Computed values

| crystal | space group | system | functional | remark | result | expt. |
|---|---|---|---|---|---|---|
| InGaAl2O6 | Cm | - | GGA-PBE | - | lattice constant a 12.63 Å; unit-cell edge length b 3.111 Å; c lattice constant 5.890 Å; ρ_calc 4.912 g/cm^3; mean distance to the closest neighbouring atom 1.840 Å; β (conventional cell) 102.4 ° | - |
| Si2CGe | R3m | B substituting for C, 1 in 7 | GGA-PBEsol | doubtful | lattice constant a 3.420 Å; c lattice constant 17.91 Å; average bond length at the dopant site (4 nearest neighbors) 2.060 Å; change in cell volume per atom 2.128 % | - |
| GeSiO4 | C2 | antimony-for-germanium substitution (Sb_Ge), 1 of 6 replaced | GGA-PBEsol | - | lattice constant a 8.891 Å; unit-cell edge length b 5.052 Å; c lattice constant 8.555 Å; average bond length at the dopant site (4 nearest neighbors) 1.981 Å; change in cell volume per atom 1.460 % | - |
| SrS (strontium sulfide) | - | (001) film, approximately 9 Å thick | DFT-LDA | - | lattice constant a 4.179 Å; mean distance to the closest neighbouring atom 2.928 Å; thickness between the outermost atoms 5.905 Å | - |
| Al4TeSeS2 | P3m1 | zinc-for-aluminum substitution (Zn_Al) (site 3 of 4), 1 of 16 replaced | PBE+D3(BJ) | - | lattice constant a 3.727 Å; c lattice constant 15.90 Å; average bond length at the dopant site (4 nearest neighbors) 2.424 Å; change in cell volume per atom -1.651 % | - |
| D022 titanium trialuminide | - | niobium-for-titanium substitution (Nb_Ti), 1 of 9 replaced | r²SCAN | - | lattice constant a 3.821 Å; c lattice constant 8.567 Å; average bond length at the dopant site (12 nearest neighbors) 2.824 Å; change in cell volume per atom 0.082 % | - |
| Al2B2N2AsP | P-6m2 | - | PBE+D3(BJ) | - | lattice constant a 3.206 Å; c lattice constant 13.00 Å | - |
| PdPtSe2S2 | P2_1/c | - | DFT-LDA | - | lattice constant a 7.728 Å; unit-cell edge length b 5.486 Å; c lattice constant 5.617 Å; ρ_calc 7.304 g/cm^3; mean distance to the closest neighbouring atom 2.288 Å; β (conventional cell) 91.42 ° | - |
| AlSb (aluminum antimonide) | P3m1 | silicon-for-aluminum substitution (Si_Al), 1 of 18 replaced | GGA-PBEsol | - | lattice constant a 4.361 Å; c lattice constant 7.099 Å; average bond length at the dopant site (4 nearest neighbors) 2.645 Å; change in cell volume per atom -0.311 % | - |
| Zr2CN | C2/m | - | DFT-LDA | - | lattice constant a 12.20 Å; unit-cell edge length b 3.207 Å; c lattice constant 7.767 Å; ρ_calc 7.161 g/cm^3; mean distance to the closest neighbouring atom 2.269 Å; β (conventional cell) 107.4 ° | - |
| InAgSeTe | I2_12_12_1 | - | GGA-PBE | - | lattice constant a 6.350 Å; unit-cell edge length b 6.429 Å; c lattice constant 12.51 Å | - |
| GaAl3P2As2 | Pm | Pb substituting for Ga, 1 in 4 | r²SCAN | - | lattice constant a 6.893 Å; unit-cell edge length b 3.973 Å; c lattice constant 6.869 Å; average bond length at the dopant site (4 nearest neighbors) 2.711 Å; change in cell volume per atom 2.676 % | - |
| BAlN2 | P-4m2 | silicon-for-aluminum substitution (Si_Al), biaxially strained by -1% in the ordered crystal's own (001) plane, 1 out of 8 | GGA-PBEsol | - | lattice constant a 2.769 Å; c lattice constant 4.119 Å; average bond length at the dopant site (4 nearest neighbors) 1.748 Å; change in cell volume per atom -0.801 % | - |
| matlockite-type SrFCl | - | selenium-for-chlorine substitution (Se_Cl), 1 of 8 replaced | r²SCAN | - | lattice constant a 4.140 Å; c lattice constant 7.065 Å; average bond length at the dopant site (13 nearest neighbors) 3.310 Å; change in cell volume per atom 1.822 % | - |
| MgCu2-type Al2Sr | Fd-3m | - | GGA-PBEsol | - | lattice constant a 8.203 Å | a = 8.325 Å |
| silicon-III | - | - | GGA-PBE | - | lattice constant a 6.660 Å | a = 6.64 Å (BC8, phase formed at high pressure) |